Computed values

PbBi2Nb2O9 (Cmc21) was studied in r²SCAN, where its bandgap (r2SCAN, SOC not included) equals 2.72 eV. Experimentally, PbBi2Nb2O9 (Cmc21) has an optical gap of 2.88 eV (at an unstated temperature, by diffuse reflectance, on a powder). Within r²SCAN+U, perovskite TmCrO₃ is found to have a me* along a of 1.3 m_e, an electron effective mass along c of 1.4 m_e and an electron m* (∥ b) of 1.5 m_e. Mg₄Pd₂InAl (P-6m2) was studied in r²SCAN, where its Pd 4d contribution to N(EF) in states per eV per Pd atom equals 0.12, its In 5s contribution to N(EF) in states per eV per In atom equals 0.052, its In 5p contribution to N(EF) in states per eV per In atom equals 0.69 and its Al 3p contribution to N(EF) in states per eV per Al atom equals 0.67. Ti(SO₄)₂ (C2/m) was studied in r²SCAN+rVV10, where its volume per atom equals 13 A^3/atom. Y₃HfZr₂N₆ (C2/m) was studied in r²SCAN, where its imaginary part of the interband dielectric function at 0.5 eV equals 22, its imaginary part of the interband dielectric function at 0.75 eV equals 8.1, its imaginary part of the interband dielectric function at 1 eV equals 3.6, its imaginary part of the interband dielectric function at 1.25 eV equals 2.1, its imaginary part of the interband dielectric function at 1.5 eV equals 1.4 and its imaginary part of the interband dielectric function at 2 eV equals 0.67. Within r²SCAN+U, K₂TlPuF₆ (P2₁/c) is found to have a formation enthalpy of -3.2 eV/atom. Within r²SCAN, ScNiRhSi3 (I4/mmm) is found to have a per-atom electron population of the occupied Si(3p) states of 2.9 and a centroid of the occupied Si 3p PDOS (EF = 0) of -4.00 eV. Within r²SCAN, Fe₂N (P-1) is found to have a stiffness matrix element C44 of 73.4 GPa, a stiffness matrix element C55 of 90.3 GPa, a stiffness matrix element C66 of 80.4 GPa, a stiffness matrix element C14 of -0.7 GPa, a stiffness matrix element C15 of -1.7 GPa and a stiffness matrix element C16 of -7.9 GPa. AgZnGa2 (Pmna) was studied in r²SCAN, where its resistivity–mean free path product along the worst axis equals 11.2 ×10⁻¹⁶ Ω m². Within r²SCAN, YbZnIn (P6₃/mmc) is found to have an imaginary part of the interband dielectric function at 3 eV of 8.6 and an imaginary part of the interband dielectric function at 5 eV of 5.6. Ca₂ScTaN₄ (P2/m) was studied in r²SCAN, where its mh* (∥ b) equals 0.29 m_e, its effective hole mass along a direction tilted 6° from the normal to the b–c plane equals 0.54 m_e and its mh at 6° to [001] equals 0.95 m_e. Sc3Pd2Zn9 (Immm) was studied in r²SCAN, where its imaginary part of the interband dielectric function at 3 eV equals 7.8 and its imaginary part of the interband dielectric function at 5 eV equals 8.3.